First-principles data

Formula  Space group  Case  experiment  Theory  Remark  Result
Sr2CuO2F  R-3m, no. 166  -  -  r2SCAN  -  theoretical smallest direct gap 2.774 eV
Fr4Na4Te3Se  I4mm, no. 107  uniaxially strained by +1% along [110]  -  PET-MAD-S 1.6 (machine-learned potential)  -  energy relative to the unstrained cell 0.189 meV/atom; uniaxial stress, positive in tension 0.167 GPa
MoTa3Nb2C3  P3m1  -  -  OFR2  doubtful  density of states within about 0.2 eV of the Fermi level 0.347 states/eV per atom
MgCd3SSe3  R3m  +2% biaxial strain in the (0001) plane  -  r2SCAN  -  energy relative to the unstrained cell 6.018 meV/atom; mean in-plane stress, positive in tension 1.739 GPa
alpha-gallium(III) oxide  -  -  Ga2O3 (C2/m): volume 10.44 Å³/atom (273 K, diffraction)  LDA  -  volume 9.7 Å³ per atom
Co2CuAl  Fm-3m, no. 225  lattice parameters set to Rh2CuAl values  -  HSE06  doubtful; without LO-TO splitting  top optical phonon 294 cm⁻¹
CaSrGe  F-43m, no. 216  -  -  GW (G0W0@r2SCAN)  -  theoretical band gap 1.15 eV
TiTaNbAl5  P4/mmm, no. 123  -  -  r2SCAN-L  -  energy of formation -0.37 eV per atom